First-principles data

6R-tantalum diselenide, Au substitutional on Ta (site 1 of 2), 1/8 substitution by HSE12 → N(E) within ~0.4 eV of EF 0.367 states/eV per atom
monoclinic BeV2O6 (C2, no. 5) by BEEF-vdW (remark: doubtful: it includes the strain energy of another functional's geometry) → formation enthalpy -2.39 eV per atom
PbRuTeO6 (P312), (11-20) surface, 10.5 Å film by r²SCAN (remark: doubtful: it includes the strain energy of another functional's geometry) → E_surf 0.72 J m⁻²
tetragonal Ti2Ir2Co2ZnIn (P-4m2, no. 115), Ge substitutional on In, 1/4 substitution by PBEsol → unit-cell parameter a 4.264 Å, lattice constant c 6.009 Å, avg. dopant–NN distance (8 neighbors) 2.563 Å, relative change in mean atomic volume -1.168 %
Ge8SSe2Te5 (P1), neutral Se vacancy (site 2 of 2), 48-atom cell, from the pure elements by HSE06 (remark: doubtful: it includes the strain energy of another functional's geometry) → formation energy E_f 2.45 eV
rhombohedral tungsten disulfide, 2D sheet, 4-layer by r2SCAN+D3(BJ) (remark: doubtful) → IP 5.35 eV; vs expt.: WS2 (R3m): ionisation energy 5.74 eV (film, 1 layer)
cubic Rb2ReCl6(111) slab (Fm-3m, no. 225), t_film = 17.2 Å by MACE-MPA-0+D3(BJ) (machine-learned potential) (remark: not the ground state) → E_surf 0.19 J m⁻²
SnGeO4 (C2/m), neutral Ge interstitial, 36-atom cell, from the pure elements by r2SCAN+rVV10 (remark: doubtful: it includes the strain energy of another functional's geometry) → formation energy E_f -0.41 eV
monoclinic Cu2CdGeS3Te (Cm, no. 8), Mn substitutional on Cu, 1/8 substitution by PET-OMat-S (machine-learned potential) → substitutional energy 0.11 eV
Ti5Ge3 (P63/mcm), Y substituting for Ti (15-fold site), 1 in 20 by r²SCAN → N(E) within ~0.4 eV of EF 0.671 states/eV per atom
tetragonal Hf2RhZn (P4/mmm, no. 123) by r2SCAN+rVV10+SOC → N(E) within ~0.2 eV of EF 0.544 states/eV per atom, ⟨vF⟩ 4.361 10⁵ m/s
orthorhombic Mg4La2PdAu (Amm2, no. 38), neutral La antisite on the Mg site (next to 1 Au, 5 La, 4 Mg and 2 Pd), cell size N_atoms = 32 by r²SCAN → average nearest-neighbor outward relaxation at the defect site 0.087 Å, maximum displacement of a host atom from its unrelaxed position 0.149 Å
In7PAs4Sb2 (R3m), neutral In vacancy (site 1 of 7), 42-atom cell, from the pure elements by SevenNet-0+D3(BJ) (machine-learned potential) → formation energy E_f 2.17 eV
tetragonal LaRu2SiAs (I4mm, no. 107), neutral vacancy on the Ru sublattice, cell size N_atoms = 25 by vdW-DF3-opt1 → N(E) within ~0.4 eV of EF 0.508 states/eV per atom
orthorhombic TaO2I (Cmcm, no. 63), 2D sheet, 1 ML by LDA → hole effective mass (harmonic mean over directions) 0.591 m_e
Cu2In3 (P-3m1), Cd substituting for In (11-fold site), 1 in 18 by PET-OMat-S (machine-learned potential) → substitutional energy -0.13 eV